1. CH₅NO₂ (No. 7), at 1 GPa: r2SCAN+D4 volume 8 Å³ per atom
2. HLi (No. 225): PBEsol volume 8 Å³ per atom [experimental value: volume 8.16 Å³/atom (diffraction)]
3. AgCdY₂ (No. 123), +1.2% biaxial strain in the (001) plane: MACE-MPA-0 (machine-learned potential) volume 26 Å³ per atom
4. Cu2GaAlSe4 (C2): PET-OMat-S (machine-learned potential) volume 22 Å³ per atom
5. CrIr₆V (No. 123): r2SCAN volume 14 Å³ per atom
6. CsCl-type InRh: WC volume 16 Å³ per atom [experimental value: volume 16.32 Å³/atom (diffraction)]
7. CaGa₃Zn (No. 119): PET-MAD-S 1.6 (machine-learned potential) volume 19 Å³ per atom
8. Sc3Hf2TaPt6 (Cmmm): SevenNet-l3i5 (machine-learned potential) volume 18 Å³ per atom
9. ordered Cd₀.₅Zn₀.₅Se₀.₅Te₀.₅ (No. 160): r2SCAN+rVV10 volume 28 Å³ per atom
10. CaCuAs (P63/mmc): PBEsol volume 19 Å³ per atom
11. Hf₂N₂Se (No. 71): HSE06 volume 17 Å³ per atom
12. Cr₃GaHfSe₈ (No. 160), spins parallel: LDA volume 21 Å³ per atom